Simulation summary

At the DFT (LDA) level, Sn2GeSe6 [P-31m, no. 162] (remark: doubtful: the gap is so narrow that the bands may be inverted) shows an electron effective mass of 0.29 electron masses.
At the PET-OMAD-S (machine-learned potential) level, Al4HfZrC5 [R3m, no. 160] (at 4.5 GPa) shows a volume of 11.5 Å³ per atom.
When ZrO2 (tetragonal, P42/nmc) is measured, the refractive index is 2.05 (film, visible region, approximate). When unstrained ZrO2 (tetragonal, P42/nmc) is measured, the electronic permittivity is 4.9 (orientation average). At the DFT-PBE level, zirconium(IV) oxide (ZrO2) [P42/nmc, no. 137] (+0.75% biaxial strain in the (110) plane) shows a lowest optical phonon at the zone centre (negative if imaginary) of 57.78 cm⁻¹, a mean electronic relative permittivity of 5.468 and a long-wavelength refractive index (mean over directions) of 2.338.
At the DFT-PBE level, SiGe [Pm] shows a lattice constant a of 6.867 Å, a lattice constant b of 3.972 Å, a lattice constant c of 6.867 Å, a density of 3.786 g/cm³, a mean distance to the nearest neighbour of 2.406 Å and a β of the conventional cell of 109.4 °.
Measurements on CuInSe2 (I-42d) find a volume of 24.29 Å³/atom (diffraction). At the r2SCAN+D4 level, chalcopyrite CuInSe2 [I-42d] shows a volume of 24.3 Å³ per atom.
At the DFT-PBEsol level, Ge3Si3N8 [C2, no. 5] (+2.4% uniaxial strain along [001]) shows a lowest optical phonon at the zone centre (negative if imaginary) of 176.8 cm⁻¹ and a mean electronic relative permittivity of 5.261.
At the DFT-PBE level, Pb2HfRuO6 [I4/m, no. 87] (-1.2% biaxial strain in the (110) plane) shows a density of states within about 0.2 eV of the Fermi level of 0.284 states/eV per atom, a spin polarisation near the Fermi level of -93.16 % and a largest spin moment on one atom of 1.407 μB.
At the optB88-vdW level, baria (BaO) [P4/nmm, no. 129] (on the lattice of PbO) shows a hole mass (harmonic mean over directions) of 1.562 m_e, an elastic constant C11 of 39.30 GPa, an elastic constant C12 of 120.0 GPa, an elastic constant C13 of 39.72 GPa and an elastic constant C33 of 12.48 GPa.
At the DFT-PBEsol level, Pb6S5Se [P-3m1, no. 164] shows an elastic constant C33 of 84.30 GPa, an elastic constant C44 of 50.21 GPa, a Poisson's ratio (Hill average) of 0.266, a longitudinal speed of sound in a polycrystal of 3.600 km/s, a transverse speed of sound in a polycrystal of 2.033 km/s and an elastic Debye temperature of 226.8 K.
At the DFT-PBE level, C15 SrIr2 shows a volume of 19.4 Å³ per atom.
At the DFT-PBEsol level, VCd2Ge [P4/mmm, no. 123] shows a volume of 17.5 Å³ per atom.
At the GFN1-xTB (tight binding) level, Co2Ni2GeSi3 [Pm, no. 6] shows a bulk modulus of 121 GPa.
According to DFT-PBE, In5AlP4As2 [Cm] has a hole mass (harmonic mean over directions) of 0.130 m_e.
At the r2SCAN+rVV10 level, AgSbI4 [P3m1, no. 156] (remark: doubtful: it includes the strain energy of another functional's geometry) shows a formation energy of -0.39 eV per atom.
At the DFT (LDA) level, Mo2SeTe3 [Imm2, no. 44] shows a formation energy of -0.33 eV per atom.
At the DFT-PBEsol level, cubic perovskite BaMoO3 [Pm-3m, no. 221] (at 2 GPa) shows a volume of 12.8 Å³ per atom.